Calculated properties

According to r²SCAN, ScNi4Co [F-43m] has a net spin moment of 0.55 Bohr magnetons per atom. According to mBEEF, Fe3CoPt4 [C2/m] has a net spin moment of 1.62 Bohr magnetons per atom. At the PBEsol level, tetragonal Co5PbGe [P4/mmm, No. 123] shows a net spin moment of 0.68 Bohr magnetons per atom. At the MS-PBEl level, tetragonal FePbGe [P4_2/mcm, No. 132] shows a net spin moment of 0.82 Bohr magnetons per atom. According to PBEsol, MnCo3 [P63/mmc] (remark: doubtful: it relaxed to a cell whose proportions differ from the given one's by over 8%) has a net spin moment of 0.02 Bohr magnetons per atom. When Co0.75Mn0.25 (alloy, Fm-3m) is measured, the saturation moment per atom is 0.5 μB (magnetisation). At the EV93 level, La3MnSb5 [P63/mcm] shows a net spin moment of 0.39 Bohr magnetons per atom. According to r²SCAN, monoclinic Sr2RuFeO6 [C2/m, No. 12] (uniaxial strain ∥ [100]: -1%) (remark: doubtful: two programs disagree under PBEsol) has a net spin moment of 0.80 Bohr magnetons per atom. According to HSE06, SrMnCl4 [P2/m] has a net spin moment of 0.83 Bohr magnetons per atom.